Calculated properties

Compound, Space group, System, measured, Functional, Remark, Result
Ba2TiSnO6, Pmm2, biaxially strained by +2% in the (001) plane, -, DFT-PBE, -, length of lattice vector a 4.183 Å; unit-cell parameter b 8.310 Å; lattice parameter c 4.110 Å; volumetric mass density 6.244 g/cc; nearest-neighbor distance averaged over all atoms 2.162 Å; shortest Ba–neighbor distance in the first coordination shell 2.838 Å
Hf2NbN3, P-3m1, -, -, DFT-PBE, -, volumetric mass density 11.96 g/cc; nearest-neighbor distance averaged over all atoms 2.233 Å; length of lattice vector a 3.188 Å; lattice parameter c 7.756 Å; average Hf-site bond length (6 nearest neighbors) 2.246 Å
L12 NbZn3, Pm-3m, -, a = 3.932 Å (Cu3Au type), DFT-PBEsol, -, length of lattice vector a 3.878 Å; volumetric mass density 8.227 g/cc; nearest-neighbor distance averaged over all atoms 2.742 Å
body-centered cubic ruthenium metal, -, P = 4 GPa, Ru (P63/mmc) at ambient pressure: volume 13.55 Å³/atom (diffraction), GFN1-xTB (tight binding), -, atomic volume 14.9 Å3/atom
zirconium oxide (ZrO2), P42/nmc, biaxially strained by -3.6% in the (001) plane, -, DFT-PBE, -, lowest zone-centre optic mode frequency (negative when imaginary) 127.5 cm-1
LaBiAl2O6, P42/mcm, -, -, DFT (LDA), doubtful: it includes the strain energy of another functional's geometry, formation energy from the elements -2.96 eV/atom
Sr2Mn2ZnPb3, I4mm, -, -, DFT-PBE, -, DOS at EF 0.805 states/eV per atom; near-EF spin polarization -24.26 %; largest single-site spin moment (m_max) 3.367 Bohr magnetons
K2FCl, P4/mmm, -, -, PET-MAD-S 1.6 (machine-learned potential), -, second-order elastic constant C44 9.03 GPa; ν_VRH 0.259; longitudinal wave velocity of the polycrystalline aggregate 4.451 km s⁻¹; polycrystalline transverse sound velocity 2.538 km s⁻¹; elastic Debye temperature θD 283.1 K
Li3V2SbO6, C2/m, -, -, PBE+U, -, atomic volume 10.3 Å3/atom
Mg4Zn3O7, R3m, biaxially strained by +0.5% in the (0001) plane, -, DFT-PBEsol, -, length of lattice vector a 3.015 Å; lattice parameter c 51.12 Å; volumetric mass density 5.018 g/cc; nearest-neighbor distance averaged over all atoms 2.117 Å; shortest O–neighbor distance in the first coordination shell 2.103 Å; longest O bond length in the first coordination shell 2.144 Å
ordered Sb2Se1.5Te1.5, Pm, uniaxial [100] strain of -1%, -, PBE+D3(BJ), -, atomic volume 29.2 Å3/atom
KGdIr2S6, P4/mmm, P = 4 GPa, -, DFT-PBE, doubtful, ΔV/V -3.968 %